1. IrThSi (P-6m2): r²SCAN volume 21 Å³ per atom
2. Na2CoRhO4 (P-3m1): r²SCAN+U volume 10 Å³ per atom
3. RbNaI2O6 (P21/c): r²SCAN volume 18 Å³ per atom
4. ZnBr2 (R-3m): r²SCAN+D4 volume 25 Å³ per atom; vs observed: ZnBr2 (I41/acd): volume 29.42 Å³/atom (diffraction)
5. AlY3C (Pm-3m): r²SCAN volume 23 Å³ per atom
6. SbS2 (C2/m): r²SCAN+rVV10 volume 23 Å³ per atom
7. LuCu2Ge2 (I4/mmm): r²SCAN volume 16 Å³ per atom
8. Ga4Zn6Cu5Li5 (I-4): r²SCAN volume 13 Å³ per atom
9. Ti2Hf (P6/mmm): r²SCAN volume 19 Å³ per atom
10. glaserite-type V2ScK3O8: r²SCAN volume 15 Å³ per atom; vs observed: volume 15.36 Å³/atom (293 K, diffraction)
11. BiNa2Cs (Pmmn): r²SCAN+rVV10 volume 40 Å³ per atom
12. Ca3AsCl3 (Pm-3m): r²SCAN volume 27 Å³ per atom
13. SbSeCl (C2/m): r²SCAN+D4 volume 28 Å³ per atom
14. GaLiO2 (P-4m2): r²SCAN+rVV10 volume 10 Å³ per atom; vs observed: GaLiO2 (Pna21): volume 10.75 Å³/atom (diffraction)
15. HgMoTi2 (Fm-3m): r²SCAN+rVV10 volume 17 Å³ per atom
16. CuAc2CsSe3S (Cmcm): r²SCAN volume 32 Å³ per atom
17. Tc (P63/mmc), nonmagnetic calculation: r²SCAN volume 14 Å³ per atom
18. TlCl (Cmcm): rev-vdW-DF2 volume 30 Å³ per atom; vs observed: TlCl (Pm-3m): volume 29.68 Å³/atom (diffraction)
19. TiRb2NF3 (Imm2): r²SCAN volume 17 Å³ per atom
20. RhPtO2 (R-3m): r²SCAN volume 12 Å³ per atom
21. ScLaN2 (R-3m): r²SCAN volume 15 Å³ per atom
22. CuCaSb (P63/mmc): r²SCAN volume 23 Å³ per atom; vs observed: volume 23.29 Å³/atom (diffraction)
23. Ga2Te3 (Cc): r²SCAN volume 32 Å³ per atom
24. Hg2GeO4 (Fddd): r²SCAN volume 15 Å³ per atom; vs observed: volume 14.35 Å³/atom (diffraction)
25. Zr2YCsO6 (Cm): r²SCAN volume 20 Å³ per atom
26. LiY2Ir2I2 (R-3m): r²SCAN+rVV10 volume 27 Å³ per atom
27. VCaB4 (P6/mmm): PBEsol volume 9 Å³ per atom
28. Hg2CdSbF6 (P-31m): r²SCAN+rVV10 volume 16 Å³ per atom
29. Ta4NiH5 (Imm2): r²SCAN volume 10 Å³ per atom
30. CuPt (P63/mmc): r²SCAN volume 14 Å³ per atom
31. AlLi2NaAs2 (I-42d): r²SCAN volume 20 Å³ per atom
32. Li2B3N3Br2 (P321): rev-vdW-DF2 volume 16 Å³ per atom